Computed values

At the PET-MAD-S 1.6 (machine-learned potential) level, magnesium dicarbide in I4/mmm shows a volume of 12.4 Å³ per atom.
At the revPBE level, C15 CaNi2 shows a volume of 16.0 Å³ per atom.
According to EAM (force field), TiMoCu2 in P4mm (remark: doubtful: it relaxed to a cell whose proportions differ from the given one's by over 8%) has a volume of 14.6 Å³ per atom.
According to MACE-MPA-0 (machine-learned potential), HfSiC2 in R3m (-1% uniaxial strain along [0001]) has a volume of 13.4 Å³ per atom.
At the GFN1-xTB (tight binding) level, ordered AlAs0.5P0.5 in P-4m2 (superlattice period 2 + 2) shows a volume of 21.5 Å³ per atom.
At the r2SCAN meta-GGA level, zinc-blende AlAs in F-43m shows a volume of 22.9 Å³ per atom. Experimentally, AlAs (F-43m) has a volume of 22.67 Å³/atom (diffraction).
According to DFT (PBEsol), face-centered cubic zirconium has a volume of 22.2 Å³ per atom. As measured, Zr (Im-3m) has a volume of 23.72 Å³/atom (diffraction).
At the optB86b-vdW level, fcc titanium shows a volume of 16.9 Å³ per atom. Experiment gives Ti (P63/mmc) a volume of 17.66 Å³/atom (diffraction).
According to DFT-LDA, niobium iron antimonide half-Heusler has a volume of 16.7 Å³ per atom.
At the WC level, ZrTi2C3 in P-3m1 shows a volume of 10.9 Å³ per atom.
According to PET-OMAD-S (machine-learned potential), PbSnSeTe in R3m has a volume of 29.7 Å³ per atom.
At the DFT (PBE) level, rocksalt scandium monoarsenide in Fm-3m (pressure: 10 GPa) shows a volume of 18.8 Å³ per atom. In the lab, ScAs (Fm-3m) at ambient pressure shows a volume of 20.39 Å³/atom (diffraction).
According to DFT (PBEsol), ordered Ta0.5Nb0.5Ru in P4/mmm has a volume of 15.6 Å³ per atom.
At the DFT-LDA level, ordered Mg2Si0.75Ge0.25 in Pm-3m shows a volume of 20.6 Å³ per atom.
At the PET-MAD-S 1.6 (machine-learned potential) level, rocksalt columbium carbide shows a volume of 11.4 Å³ per atom. In the lab, it shows a volume of 11.16 Å³/atom (diffraction).
According to DFT-LDA, NaTlSe2 in R-3m has a volume of 24.1 Å³ per atom.
At the PBE+D3 level, fluorite-type strontium dichloride in Fm-3m (uniaxially strained by -1.5% along [111]) shows a volume of 28.4 Å³ per atom. Experimentally, unstrained SrCl2 (Fm-3m) has a volume of 28.23 Å³/atom (diffraction).
At the DFT (PBEsol) level, TiHfCAs in P4/mmm shows a volume of 15.0 Å³ per atom.
At the AM05 level, face-centered cubic platinum shows a volume of 14.9 Å³ per atom. Measurements on it find a volume of 15.08 Å³/atom (diffraction).
At the MACE-MPA-0 (machine-learned potential) level, α-NiS in P63/mmc (-2.4% uniaxial strain along [1-100]) shows a volume of 13.4 Å³ per atom. Experimentally, unstrained NiS (P63/mmc) has a volume of 13.71 Å³/atom (300 K, diffraction).
At the r2SCAN meta-GGA level, rock-salt CsCl in Fm-3m shows a volume of 43.0 Å³ per atom. Experiment gives it a volume of 43.24 Å³/atom (diffraction).
At the DFT (PBEsol) level, AlBAs2 in R3m shows a volume of 18.2 Å³ per atom.
At the DFT (PBE) level, cubic Laves phase YIr2 shows a volume of 18.1 Å³ per atom. Experiment gives it a volume of 17.75 Å³/atom (diffraction).
According to PET-OMAD-S (machine-learned potential), MgHgZnTe3 in P3m1 has a volume of 31.9 Å³ per atom.
At the MEAM (force field) level, fluorite-type platinum dialuminide (ε_biax = +1.5% in the (110) plane) shows a volume of 17.9 Å³ per atom. When unstrained PtAl2 (Fm-3m) is measured, the volume is 17.20 Å³/atom (diffraction).
At the DFT (PBEsol) level, Cd4TeSe3 in P-43m shows a volume of 29.7 Å³ per atom.
According to PET-OMAD-S (machine-learned potential), NbN in I41md has a volume of 10.7 Å³ per atom. In the lab, NbN (Fm-3m) shows a volume of 10.52 Å³/atom (diffraction).
At the r2SCAN meta-GGA level, GaBPSb in P3m1 (pressure: 3 GPa) shows a volume of 18.7 Å³ per atom.
According to MS2, face-centered cubic gold has a volume of 16.9 Å³ per atom. Measurements on it find a volume of 16.96 Å³/atom (diffraction).
According to r2SCAN meta-GGA, TiTaSi2 in R-3m has a volume of 16.6 Å³ per atom.
According to DFT (PBEsol), cadmium monoxide in Fm-3m (pressure: 4 GPa) has a volume of 12.6 Å³ per atom. Experiment gives CdO (Fm-3m) at ambient pressure a volume of 12.95 Å³/atom (diffraction).
According to DFT (PBEsol), L21 YCu2In has a volume of 17.5 Å³ per atom. As measured, it has a volume of 17.98 Å³/atom (diffraction).